{"formula": "PbZnPAs", "sg": "R3m", "xc": "HSE", "volume [Å³ per atom]": 25}
{"formula": "PtNi8La2Si", "sg": "Immm", "xc": "MS1", "density of states within about 0.4 eV of the Fermi level [states/eV per atom]": 0.786}
{"formula": "NiIrW2", "sg": "Pmm2", "case": "-1.5% uniaxial strain along [100]", "xc": "PET-OMat-S (machine-learned potential)", "lowest optical phonon at the zone centre (negative if imaginary) [cm⁻¹]": 74.27}
{"formula": "RuWTi4", "sg": "P4/mmm", "xc": "MACE-MPA-0 (machine-learned potential)", "shear modulus (Hill average) [GPa]": 46.14, "Young's modulus (Hill average) [GPa]": 125.3, "elastic constant C11 [GPa]": 231.7, "elastic constant C12 [GPa]": 88.30, "elastic constant C13 [GPa]": 111.8, "elastic constant C33 [GPa]": 233.6}
{"formula": "zinc-blende Si0.5Ge0.5", "case": "+1% biaxial strain in the (111) plane", "xc": "SevenNet-l3i5 (machine-learned potential)", "volume [Å³ per atom]": 22}
{"formula": "ordered Sn0.25Si0.75", "sg": "Imm2", "xc": "GGA-PBEsol", "volume [Å³ per atom]": 23}
{"formula": "AlPbAgTe3", "sg": "Cm", "case": "on the lattice of AgCdAlTe3", "xc": "TM", "calculated band gap [eV]": 0.7}
{"formula": "scheelite WCaO4", "case": "at 6 GPa", "xc": "GGA-PBEsol", "volume [Å³ per atom]": 12, "measured": "WCaO4 (I41/a) at ambient pressure: volume 13.02 Å³/atom (298 K, diffraction)"}
{"formula": "ordered CdCuAs0.75P0.25", "sg": "I4mm", "xc": "vdW-DF3-opt2", "formation energy [eV per atom]": 0.0}
{"formula": "InCsBr3", "sg": "Imm2", "case": "-4.5% biaxial strain in the (001) plane, other dimensions held", "xc": "SevenNet-0 (machine-learned potential)", "energy relative to the unstrained cell [meV/atom]": 11.84, "mean in-plane stress, positive in tension [GPa]": -1.029}
{"formula": "RuCo2Si2", "sg": "I4/mmm", "xc": "HSE", "remark": "without LO-TO splitting", "highest zone-center phonon [cm⁻¹]": 555}
{"formula": "YP5", "sg": "P21/m", "case": "+1.6% uniaxial strain along [010], other dimensions held", "xc": "r²SCAN", "lowest optical phonon at the zone centre (negative if imaginary) [cm⁻¹]": 101.8}
{"formula": "Tl2MgSiTe4", "sg": "I-42m", "xc": "HSE", "lattice constant a [Å]": 8.587, "lattice constant c [Å]": 7.022, "density [g/cm³]": 6.231, "mean distance to the nearest neighbour [Å]": 2.812}
{"formula": "VLiBeO4", "sg": "I-4", "case": "+2.25% biaxial strain in the (100) plane, other dimensions held", "xc": "SevenNet-0 (machine-learned potential)", "energy relative to the unstrained cell [meV/atom]": 3.999, "mean in-plane stress, positive in tension [GPa]": 2.377}
{"formula": "Ag2MgSrSi2", "sg": "P-3m1", "xc": "r2SCAN+SOC", "density of states within about 0.2 eV of the Fermi level [states/eV per atom]": 0.394}
{"formula": "Al3CoIr2Ti3", "sg": "P-62m", "xc": "TM", "magnetic moment [μB per atom]": 0.0}
{"formula": "Au2HgSiS3Se", "sg": "Cm", "xc": "GGA-PBEsol", "remark": "doubtful: it relaxed to a cell whose proportions differ from the given one's by over 8%", "lowest optical phonon at the zone centre (negative if imaginary) [cm⁻¹]": 15.53}
{"formula": "Ir4Bi4Se3S", "sg": "R3", "xc": "PET-MAD-S 1.6 (machine-learned potential)", "formation energy [eV per atom]": -0.3}
{"formula": "zinc-blende MgSe", "sg": "F-43m", "case": "-2.25% biaxial strain in the (110) plane, other dimensions held", "xc": "r²SCAN", "calculated band gap [eV]": 3.5, "measured": "unstrained MgSe (zinc blende, F-43m): band gap 4.05 eV (300 K)"}
{"formula": "Ti5TaC3", "sg": "P31m", "xc": "GGA-PBEsol", "remark": "without LO-TO splitting", "highest zone-center phonon [cm⁻¹]": 677}
{"formula": "PtTa", "sg": "P4/nmm", "case": "+1.5% biaxial strain in the (100) plane", "xc": "PET-OMat-S (machine-learned potential)", "lowest optical phonon at the zone centre (negative if imaginary) [cm⁻¹]": 98.84}
{"formula": "ordered In0.2Al0.8P", "sg": "Imm2", "xc": "GGA-PBEsol", "calculated band gap [eV]": 1.3}
{"formula": "ordered In0.6Ga0.4As0.4P0.6", "sg": "R3m", "xc": "r2SCAN+SOC", "volume [Å³ per atom]": 25}
{"formula": "P2Te5", "sg": "Fdd2", "xc": "HSE", "calculated smallest direct gap [eV]": 1.313}
{"formula": "Cs2KCuF6", "sg": "Fm-3m", "case": "-0.8% biaxial strain in the (111) plane", "xc": "GW (G0W0@HSE06)", "calculated band gap [eV]": 6.6}
{"formula": "rutile GeO2", "sg": "P42/mnm", "case": "+1.6% uniaxial strain along [001], other dimensions held", "xc": "HSE", "calculated band gap [eV]": 3.4, "measured": "unstrained GeO2 (rutile, P42/mnm): band gap 4.68 eV (10 K, optical absorption)"}
{"formula": "TiSiC2", "sg": "P-4m2", "case": "-1.5% uniaxial strain along [110]", "xc": "TASK", "calculated band gap [eV]": 1.2}
{"formula": "Bi2TlIn", "sg": "I-42d", "xc": "HSE", "density of states within about 0.2 eV of the Fermi level [states/eV per atom]": 0.082}
{"formula": "Ti2AlN", "sg": "R3m", "xc": "r2SCAN+D3(BJ)", "volume [Å³ per atom]": 13}
{"formula": "Pd2Ag3", "sg": "C2/m", "xc": "r²SCAN", "remark": "without LO-TO splitting", "highest zone-center phonon [cm⁻¹]": 172}
{"formula": "Co4Mn3Ge", "sg": "I4/mmm", "case": "-0.8% biaxial strain in the (100) plane", "xc": "PET-OMat-S (machine-learned potential)", "energy relative to the unstrained cell [meV/atom]": 1.933, "mean in-plane stress, positive in tension [GPa]": -3.392}
{"formula": "V2O5", "sg": "P-1", "case": "at 3 GPa", "xc": "HSE", "highest zone-centre vibration of the computed cell [cm⁻¹]": 1109}